Formula	Space group	Case	Theory	Remark	Result	measured
Bi4SSeTe4	C2/m	-	PBE+D3(BJ)	-	V/N 31.2 A^3/atom	-
Li6MgF8	#225	neutral F vacancy (5-fold site), simulation box of 30 atoms	PBEsol	-	net spin magnetisation per cell 1 μ_B; largest atomic spin magnetic moment 0.032 μ_B	-
NaSrAs	P-62m	neutral Na vacancy, 27-atom cell	PBEsol	doubtful: the moment doesn't fit the electron count, so bands are partly filled on this k-mesh	net spin magnetisation per cell 0.626 μ_B; largest atomic spin magnetic moment 0.063 μ_B	-
Rb2CO3	#193	(10-11) slab, 4.1-Å-thick slab	MACE-MPA-0 (machine-learned potential)	-	E_surf 0.14 J/m²	-
GaP	-	(1 1 0) slab, 7.8-Å-thick slab	PBEsol	-	ionisation energy 5.39 eV	ionisation energy 5.95 eV ((110) face)
ordered Ba0.25Sr0.75Cl2	#221	-	PBEsol	-	theoretical electronic band gap 5.18 eV	-
Cd3SeTe2	Imm2	(010) surface, 6.7 Å film	HSE06@PBE	-	ionisation energy 5.89 eV	-
SrCaN	#10	(1 1 0) slab, 12.6-Å-thick slab	r2SCAN	-	DOS near EF (about ±0.2 eV) 0.338 states/eV per atom	-
InN	-	(110) film, about 8 Å thick, with Ga for the outermost In	HSE06	doubtful: this k-mesh is coarse for a metal	workfunction 5.50 eV	-
cotunnite (PbCl2)	-	(1 0 0) slab, 15.1-Å-thick slab	PBEsol	-	electron affinity (EA) 2.89 eV	-
LaYNb2O8	#5	-	r2SCAN	-	theoretical largest eigenvalue gap in the neighborhood of the Fermi level 4.035 eV; theoretical energy separation between the highest filled and lowest empty states 4.035 eV	-
RuIrGeSi	P4mm	-	r2SCAN	-	V/N 13.5 A^3/atom	-